GaPb₂BaO₄F (#140); DFT-PBEsol; CBM effective mass 0.31 m_0
PdNiPt₈La₂ (#191); hybrid DFT (HSE06); calculated bandgap energy 0.00 eV
PtCoRhTa (#47), uniaxially strained by -1% along [001]; SevenNet-0 (machine-learned potential); E(ε) − E(0) 0.860 meV per atom; uniaxial stress (tension positive) -1.899 GPa
Pt2ZnGe2 (P-3m1), at 8 GPa; HSEsol; electronic density of states near the Fermi level (within about 0.2 eV) 0.205 states/eV per atom; polycrystalline shear modulus in the Voigt-Reuss-Hill approximation 41.88 GPa; Hill-averaged Young's modulus 117.2 GPa; second-order elastic constant C11 220.9 GPa; second-order elastic constant C12 156.0 GPa; second-order elastic constant C13 181.7 GPa
AgScSe₂ (#164), +2.25% (101̄0) biaxial strain; DFT (r2SCAN); hole effective mass (harmonic mean over directions) 0.296 m_0; E(ε) − E(0) 6.941 meV per atom; mean in-plane stress σ_∥ (positive = tensile) 2.116 GPa
Hg₂PoTe (#123); DFT (LDA); electronic density of states near the Fermi level (within about 0.2 eV) 0.568 states/eV per atom; mean carrier speed at the Fermi energy 7.818 10⁵ m/s
L12-ordered Pt₃Co, +1% (110) biaxial strain; DFT (r2SCAN) (remark: doubtful: the run may have ended in a false, metastable or unconverged electronic or spin state); electronic density of states near the Fermi level (within about 0.2 eV) 1.381 states/eV per atom; mean carrier speed at the Fermi energy 3.120 10⁵ m/s; spin polarization near E_F -55.63 %; highest spin moment of any atom 2.265 Bohr magnetons; E(ε) − E(0) 6.096 meV per atom; vs experiment: unstrained Pt3Co (L1_2 ordered, Pm-3m): ordered moment = 1.64 μB (for Co, bulk, chemically ordered, polarized neutron scattering)
Nb₂Pb₂O₇ (#12); hybrid DFT (HSE06); calculated direct gap E_g,dir 3.910 eV
D019 InNi₃; PBEsol+SOC; calculated bandgap energy 0.00 eV; vs experiment: band gap = 0 eV (a metal, no gap)
SnPt₃Y₃ (#63); AM05; electronic density of states near the Fermi level (within about 0.4 eV) 0.632 states/eV per atom
Cu₃Nb₂ (#139); revTPSS; electronic density of states near the Fermi level (within about 0.2 eV) 0.663 states/eV per atom
SnPb₂SrTe₄ (#123), shear strain of +2.25% between the [110] and [001] directions; DFT-PBEsol; CBM effective mass 0.13 m_0